Formula  Space group  System  Method  Volume [A^3/atom]  measured
AuAlS2 (gold aluminum sulfide)  I-42d, No. 122  -  HSE06  21  -
YBO2Se  Cmc21  -1.2% uniaxial strain along [010]  AM05  19  -
Ta3NbSn2S12  P1  -  PBEsol  22  -
Sn5Pb2Si3 (tin lead silicide)  Imm2, No. 44  -0.5% biaxial strain parallel to (001)  PBEsol  31  -
Ir3AgCu2  P3m1  +0.5% biaxial strain in the (10-10) plane  r2SCAN  14  -
rock-salt GeS  Fm-3m, No. 225  -  LDA  18  GeS (Pnma): volume 20.54 Å³/atom (diffraction)
Li2EuGeS4  I-42m  +1.5% biaxial strain in the (100) plane  PBEsol  20  -
Hg3SSe2  P3m1, No. 156  uniaxial strain ε = -1% along [0001]  GAM  31  -
C2CuN2Se2  C2/m, No. 12  -  r2SCAN+D3(BJ)  18  -
ZrTaSe4  C2/m  -  r2SCAN+rVV10  24  -
9R-BaRuO3  R-3m, No. 166  -  SevenNet-0 (machine-learned potential)  14  volume 13.78 Å³/atom (diffraction)
Al6N2P3As  P3m1, No. 156  under an applied pressure of 2 GPa  PBEsol  17  -
Cu-W compound CuW8  I4/mmm, No. 139  -  EAM (force field)  16  -
K2PtBr6 (potassium platinum bromide)  P4/mnc, No. 128  +0.75% biaxial strain parallel to (001)  PBEsol  30  unstrained K2PtBr6 (Fm-3m): volume 30.80 Å³/atom (diffraction)
Cu2InGaTe4 (copper indium gallium telluride)  Pmm2, No. 25  -  r2SCAN  29  -
Ga2Al4P3As3  Pm  -  PBEsol  22  -